PBEsol predicts that MgAg2SiSe4 in No. 121 (+1.5% uniaxial strain along [001]) has an energy relative to the unstrained cell of 0.507 meV/atom and a uniaxial stress, positive in tension of 0.449 GPa. PBEsol predicts that Sc2GaP in Cmcm (-0.5% biaxial strain in the (001) plane) has a computed band gap of 0.00 eV. As measured, GaN (P63mc) has a volume of 11.52 Å³/atom (diffraction). PBEsol gives gallium nitride in No. 36 a volume of 11.4 Å³ per atom. In the lab, unstrained ScCo2Sn (Fm-3m) shows a saturation moment per atom of 0.255 μB (at 4.2 or 5 K). r2SCAN+rVV10 predicts that ScCo2Sn in No. 225 (+3% biaxial strain in the (001) plane, other dimensions held) has a net magnetic moment of 0.34 μB per atom. PET-OMat-S (machine-learned potential) predicts that CoNi3Mn4 in No. 229 has a transverse speed of sound in a polycrystal of 2.920 km/s and an elastic Debye temperature of 422.8 K. Measurements on MgGeO3 (C2/c) find a volume of 10.88 Å³/atom (293 K, diffraction). r2SCAN gives perovskite magnesium metagermanate in No. 62 a volume of 9.2 Å³ per atom. MACE-MPA-0 (machine-learned potential) predicts that Hg3ZnS3Se in P3m1 has an elastic constant C44 of 12.46 GPa, a Poisson's ratio (Hill average) of 0.361, a longitudinal speed of sound in a polycrystal of 3.152 km/s, a transverse speed of sound in a polycrystal of 1.472 km/s and an elastic Debye temperature of 166.3 K. HSE12s gives HfNi2Cu in No. 119 a computed band gap of 0.00 eV. PBEsol predicts that SnNb2O6 in C2/c (-1.2% uniaxial strain along [100]) has a lowest optical phonon at the zone centre (negative if imaginary) of 63.87 cm⁻¹, a mean electronic relative permittivity of 7.000 and a long-wavelength refractive index (mean over directions) of 2.646. HSE06 predicts that SrRh2As2 in No. 154 (on the lattice of SrRh2P2) has a computed smallest direct gap of 0.586 eV. PBEsol predicts that CaZnPH in R-3m has an elastic Debye temperature of 491.8 K. HSE12s predicts that V3PtN in No. 221 (remark: without LO-TO splitting) has a highest zone-center phonon frequency of 756 cm⁻¹. PET-OMAD-S (machine-learned potential) predicts that TaWSi2C4 in No. 156 has an elastic constant C44 of 49.55 GPa, a Poisson's ratio (Hill average) of 0.331, a longitudinal speed of sound in a polycrystal of 6.337 km/s, a transverse speed of sound in a polycrystal of 3.183 km/s and an elastic Debye temperature of 466.7 K. LDA gives cubic perovskite rubidium magnesium chloride a static dielectric constant of 8.9. rSCAN predicts that Ge5SiN8 in F-43m (remark: doubtful: it includes the strain energy of another functional's geometry) has a formation energy of -0.23 eV per atom. MACE-MPA-0 (machine-learned potential) gives MgYGaSn in No. 47 a formation energy of -0.50 eV per atom.